Simulation summary

Pt3TeSe5 in R3 / LAK / density of states within about 0.2 eV of the Fermi energy: 0.165 states/eV per atom
rhombohedral ZrScP$_2$ in R$\bar{3}$m / DFT-HSE06 / density of states within about 0.2 eV of the Fermi energy: 0.314 states/eV per atom / mean carrier speed at the Fermi energy: 7.635 10⁵ m/s
trigonal SnHfS$_3$Te in P3m1 / DFT (LDA) / density of states within about 0.2 eV of the Fermi energy: 0.269 states/eV per atom
Al4N2PAs in Cm, on the lattice of Ga4N2PAs / DFT-PBEsol / density of states within about 0.2 eV of the Fermi energy: 0.096 states/eV per atom
tetragonal NiLa$_2$O$_4$ in I4/mmm, under +1.8% shear between [100] and [001] / BEEF-vdW (remark: not the ground state) / density of states within about 0.2 eV of the Fermi energy: 0.287 states/eV per atom / spin polarization P close to the Fermi level: -59.24 % / largest atomic spin magnetic moment: 1.019 μB / E$_{strain}$: 0.790 meV/atom; vs experiment: unstrained NiLa2O4 (P42/ncm): ordered moment = 1.7 μB (for Ni, roughly)
Ru4Co2PtNi in Amm2 / DFT (LDA) / density of states within about 0.2 eV of the Fermi energy: 1.412 states/eV per atom / spin polarization P close to the Fermi level: 1.13 % / largest atomic spin magnetic moment: 1.105 μB
tetragonal Au$_4$NbCd$_3$ in P4/mmm / HISS / density of states within about 0.2 eV of the Fermi energy: 0.307 states/eV per atom
cubic PtFeMnTi in F$\bar{4}$3m, (001)-plane biaxial strain: +2.25% / DFT-PBEsol / density of states within about 0.2 eV of the Fermi energy: 0.447 states/eV per atom / mean carrier speed at the Fermi energy: 3.059 10⁵ m/s / spin polarization P close to the Fermi level: 44.09 % / largest atomic spin magnetic moment: 3.303 μB / E$_{MCA}$ (positive: easy axis, negative: easy plane): -0.087 meV/atom / magneto-crystalline anisotropy energy (MAE) per volume (positive values favour an easy axis): -1.023 MJ/m³
tetragonal MgPdLa$_2$Sb$_2$O$_2$ in P$\bar{4}$m2 / MS-PBEl / density of states within about 0.2 eV of the Fermi energy: 0.301 states/eV per atom
monoclinic CuSiS$_2$Se in C2/m, (001)-plane biaxial strain: +1.2% / r2SCAN+rVV10 / density of states within about 0.2 eV of the Fermi energy: 0.616 states/eV per atom
tetragonal V$_2$FeSi$_2$ in P4/mbm / DFT-r2SCAN / density of states within about 0.2 eV of the Fermi energy: 0.786 states/eV per atom / spin polarization P close to the Fermi level: 17.41 % / largest atomic spin magnetic moment: 2.260 μB
cubic W$_5$V$_3$ in Im$\bar{3}$m, +2.4% uniaxial strain parallel to [111] / DFT-r2SCAN / density of states within about 0.2 eV of the Fermi energy: 0.558 states/eV per atom / longitudinal stress in uniaxial tension (+) or compression (−): 4.912 GPa
HgMnTe2 in P3m1 / PBEsol+SOC (remark: not the ground state) / density of states within about 0.2 eV of the Fermi energy: 0.193 states/eV per atom / largest atomic spin magnetic moment: 4.209 μB / maximum absolute site-resolved orbital moment m$_{orb}$: 0.029 μB
cubic Al$_2$La$_6$NO in Fm$\bar{3}$m, (110)-plane biaxial strain: -1% / DFT-PBEsol (remark: doubtful) / density of states within about 0.2 eV of the Fermi energy: 0.454 states/eV per atom
C54 TiGe$_2$, (010)-plane biaxial strain: +1% / mBEEF / density of states within about 0.2 eV of the Fermi energy: 0.358 states/eV per atom
cubic RuMo in Pm$\bar{3}$m / DFT-PBEsol / density of states within about 0.2 eV of the Fermi energy: 2.103 states/eV per atom / mean carrier speed at the Fermi energy: 3.339 10⁵ m/s / spin polarization P close to the Fermi level: 7.44 % / largest atomic spin magnetic moment: 0.141 μB